At the r²SCAN+rVV10 level, Ir4ThCsSi4 in P4/mmm, no. 123 shows a shear modulus μ of 58 GPa and an E-modulus of 141 GPa.
At the r2SCAN level, Au3Al8 in Cmmm shows a shear modulus μ of 31 GPa and an E-modulus of 85 GPa.
According to r²SCAN+rVV10, Cs3SeS4 in C2/m, no. 12 has a shear modulus μ of 5 GPa and an E-modulus of 14 GPa.
According to r²SCAN+rVV10, ordered AlSb0.5As0.5 in C2, no. 5 has a shear modulus μ of 38 GPa and an E-modulus of 95 GPa.
According to r2SCAN, Al4GeO8 in P21/c, no. 14 has a shear modulus μ of 161 GPa and an E-modulus of 398 GPa.
At the r2SCAN level, Al3CuP2Se2 in P-4m2, no. 115 shows a shear modulus μ of 39 GPa and an E-modulus of 102 GPa.
At the r2SCAN level, CoFe2Si3 in Cmmm, no. 65 shows a shear modulus μ of 99 GPa and an E-modulus of 262 GPa.
At the r²SCAN+rVV10 level, cubic perovskite PaKO3 shows a shear modulus μ of 68 GPa and an E-modulus of 177 GPa.
According to r²SCAN+rVV10, Ba3Pt2 in R-3 has a shear modulus μ of 13 GPa and an E-modulus of 35 GPa.
According to r2SCAN, InRhSc2 in Fm-3m, no. 225 has a shear modulus μ of 29 GPa and an E-modulus of 81 GPa.
According to r2SCAN, Ni2Sr2GeP in Cmc21, no. 36 has a shear modulus μ of 33 GPa and an E-modulus of 87 GPa.
According to r2SCAN, Hf2Ge in I4/mcm has a shear modulus μ of 102 GPa and an E-modulus of 247 GPa.
According to r2SCAN, SrLi2C3 in I4/mmm, no. 139 has a shear modulus μ of 34.7 GPa and an E-modulus of 89.7 GPa.
According to r²SCAN+rVV10, TaNaTe2 in P21/m, no. 11 has a shear modulus μ of 30 GPa and an E-modulus of 76 GPa.
At the r²SCAN+rVV10 level, Cd2MgTe3 in Cc, no. 9 shows a shear modulus μ of 13 GPa and an E-modulus of 36 GPa.
At the r²SCAN+rVV10 level, In2Ti4O9 in P-1 shows a shear modulus μ of 33 GPa and an E-modulus of 87 GPa.
According to r2SCAN, SrCaSn2Se2S2 in I4/mmm has a shear modulus μ of 27 GPa and an E-modulus of 69 GPa.
According to r2SCAN, Co7NiSi16 in Fm-3m has a shear modulus μ of 81 GPa and an E-modulus of 214 GPa.
According to r2SCAN, VB in Pnma, no. 62 (without spin polarization) has a shear modulus μ of 251 GPa and an E-modulus of 582 GPa.
According to r2SCAN, CrAg2Ge8Te11 in P1, no. 1 has a shear modulus μ of 18 GPa and an E-modulus of 45 GPa.
According to r2SCAN, Ti39N41 in P-3m1, no. 164 has a shear modulus μ of 195 GPa and an E-modulus of 480 GPa.
According to r2SCAN, Ir2Ti6C5 in R-3m, no. 166 has a shear modulus μ of 149 GPa and an E-modulus of 373 GPa.
At the r2SCAN level, CuSrSb in P63/mmc, no. 194 shows a shear modulus μ of 38 GPa and an E-modulus of 92 GPa. Experiment gives it a shear modulus of 35 GPa (polycrystal, 99% dense, 295 K, sing-around ultrasonics) and a Young's modulus of 85 GPa (polycrystal, 99% dense, 295 K, sing-around ultrasonics).
According to r2SCAN, Ta3Lu6C8 in P-31m, no. 162 has a shear modulus μ of 135 GPa and an E-modulus of 323 GPa.
At the r2SCAN level, Cu3La2Sr2O10 in I4/mmm, no. 139 shows a shear modulus μ of 86 GPa and an E-modulus of 218 GPa.
According to r²SCAN+U, Cu8Bi23GdO48 in C2, no. 5 has a shear modulus μ of 29 GPa and an E-modulus of 73 GPa.
At the r²SCAN+U level, VGaO4 in I-4, no. 82 shows a shear modulus μ of 10 GPa and an E-modulus of 22 GPa.
According to r2SCAN, Mn2Co4AlAs in I41/amd has a shear modulus μ of 111 GPa and an E-modulus of 283 GPa.
At the r²SCAN+D4 level, 2H-TaSe2 in P63/mmc shows a shear modulus μ of 25 GPa and an E-modulus of 64 GPa.
According to r2SCAN, Zr2GeSiAsTe in P4/nmm has a shear modulus μ of 67 GPa and an E-modulus of 165 GPa.
At the r2SCAN level, Sc4KO6 in P21/m, no. 11 shows a shear modulus μ of 35 GPa and an E-modulus of 91 GPa.
According to r2SCAN, GaIrTb in Pnma, no. 62 has a shear modulus μ of 34 GPa and an E-modulus of 94 GPa.